formula  space group  case  measured  method  result
Cs2ZrF6 (cesium hexafluorozirconate)  P-3m1  -  -  HSE06@PBE  calculated smallest direct gap 9.586 eV
ZrGeO4 (zirconium germanate)  P4/nbm  -  -  r²SCAN  mean electron effective mass 1.16 electron masses
K2SiF6 (potassium fluorosilicate)  Fm-3m  +1% biaxial (111) strain at constant perpendicular cell length  unstrained K2SiF6 (Fm-3m): optical gap = 9.6 eV (powder, 7.3 K, exciton peak in synchrotron VUV luminescence excitation spectrum)  LDA  calculated band gap 7.7 eV
FeSi-type RuSi  P213  -  -  r²SCAN  volume 13 Å³ per atom